Simulation summary

When a GeSi₂(11-20) slab (P-3m1, no. 164) (3.9 Å film, hydrogen-capped) is calculated with PBEsol, the conduction band minimum below the vacuum level is 3.0 eV.
We ran PBEsol on an AlTaO₄(001) slab (P2/c, no. 13) (7.3 Å film) and found that its conduction band minimum below the vacuum level is 3.7 eV.
Experiment gives MoTe2 (P63/mmc) an electron affinity of 4.14 eV (film, 5.6 nm, UPS valence edge combined with the Tauc gap). When a freestanding sheet of hexagonal MoTe₂ (3 layers) is calculated with HSE03, the conduction band minimum below the vacuum level is 3.8 eV.
When a (001) slab of MgS (about 10 Å thick) is calculated with PBE, the conduction band minimum below the vacuum level is 2.6 eV.
We ran PBE+D3(BJ) on a freestanding sheet of Al₂SeS (P6₃mc, no. 186) (1 layer) (remark: doubtful) and found that its conduction band minimum below the vacuum level is 3.9 eV.
When the (11-20) surface of GaAlPSb (R3m) (4.1 Å film) is calculated with PBE0@PBE, the conduction band minimum below the vacuum level is 3.1 eV.
When a Cd₃Se₂Te(11-20) slab (P3m1, no. 156) (8.8 Å film) is calculated with LDA, the conduction band minimum below the vacuum level is 4.5 eV.
When a freestanding sheet of MoSe₂ is calculated with PBEsol, the conduction band minimum below the vacuum level is 3.8 eV.
When a freestanding sheet of Bi₂Te₂Se is calculated with HSE06@PBE (remark: doubtful), the conduction band minimum below the vacuum level is 4.2 eV.
When a HfZrO₄(100) slab (I-4m2, no. 119) (8.0 Å film) is calculated with PBE, the conduction band minimum below the vacuum level is 2.9 eV.
We ran HSE06 on a (001) slab of anhydrite (CaSO₄) (Cmcm, no. 63) (10.5 Å film) and found that its conduction band minimum below the vacuum level is 1.1 eV.
In experiments on SiO2 (amorphous), the electron affinity is 0.9 eV (300 K, approximate). When an alpha-quartz SiO₂(0001) slab (5.5 Å film) is calculated with PBE, the conduction band minimum below the vacuum level is 4.3 eV.
Experiment gives CdSe (wurtzite, P63mc) an electron affinity of 4.95 eV (300 K). We ran HSE06@PBE on the (11-20) surface of wurtzite CdSe (P63mc) (8.6 Å film) and found that its conduction band minimum below the vacuum level is 4.0 eV.
When a SrCaO₂(11-20) slab (P-6m2, no. 187) (5.1 Å film) is calculated with PBE, the conduction band minimum below the vacuum level is 1.5 eV.
When a freestanding sheet of HfZrSnSe₆ (Cm, no. 8) (2 layers) is calculated with LDA, the conduction band minimum below the vacuum level is 5.7 eV.
When a freestanding sheet of InSe is calculated with PBEsol, the conduction band minimum below the vacuum level is 3.7 eV.
When a SiSn(100) slab (Imm2, no. 44) (4.2 Å film, hydrogen-capped) is calculated with PBEsol, the conduction band minimum below the vacuum level is 3.1 eV.
When a chalcopyrite ZnSnAs₂(110) slab (6.2 Å film) is calculated with rSCAN, the conduction band minimum below the vacuum level is 5.0 eV.
We ran HSE06 on a (110) slab of CuCl (about 9 Å thick, with I for the outermost Cl) and found that its conduction band minimum below the vacuum level is 3.4 eV.
We ran PBE on a CuPt-ordered InGaAs₂(11-20) slab (10.6 Å film) and found that its conduction band minimum below the vacuum level is 4.2 eV.
We ran rev-vdW-DF2 on a freestanding sheet of WMoSe₄ (C2/m, no. 12) (2 layers) and found that its conduction band minimum below the vacuum level is 3.9 eV.
We ran r2SCAN on a freestanding sheet of InGaTeSe (remark: doubtful) and found that its conduction band minimum below the vacuum level is 4.2 eV.
When the (010) surface of Sr2HfO4 (Pbam) (10.3 Å film) is calculated with PBE0@PBE, the conduction band minimum below the vacuum level is 0.9 eV.
When the (010) surface of YCN (C2/m) (9.3 Å film) is calculated with PBEsol, the conduction band minimum below the vacuum level is 2.7 eV.
We ran LAK on a (010) film of GaAl2P3 (about 12 Å thick ({110} on the underlying cubic axes), with Sb for the outermost P) and found that its conduction band minimum below the vacuum level is 3.8 eV.
When a (10-10) slab of GaP (about 10 Å thick) is calculated with PBEsol, the conduction band minimum below the vacuum level is 3.9 eV.
Experimentally, SnO (P4/nmm) has an electron affinity of 3.8 eV (printed film about 4 nm thick, UPS). When a freestanding sheet of SnO (Pmn2₁, no. 31) (2 layers) is calculated with r2SCAN, the conduction band minimum below the vacuum level is 3.1 eV.
When HfO2 (phase not stated) is measured, the electron affinity is 2.7 eV. When an anatase HfO₂(001) slab (I4₁/amd, no. 141) (7.9 Å film) is calculated with r2SCAN, the conduction band minimum below the vacuum level is 2.0 eV.
When a CdHgSTe(11-20) slab (P3m1, no. 156) (8.7 Å film) is calculated with HSE06, the conduction band minimum below the vacuum level is 4.1 eV.
When a PtS(101) slab (P4₂/mmc, no. 131) (15.3 Å film) is calculated with PBEsol, the conduction band minimum below the vacuum level is 5.2 eV.
When the (010) surface of In2AlPAs2 (Cm) (4.2 Å film) is calculated with PBE, the conduction band minimum below the vacuum level is 3.6 eV.
We ran r2SCAN+rVV10 on a freestanding sheet of InGaSe₂ (Cm, no. 8) (3 layers) (remark: doubtful) and found that its conduction band minimum below the vacuum level is 3.9 eV.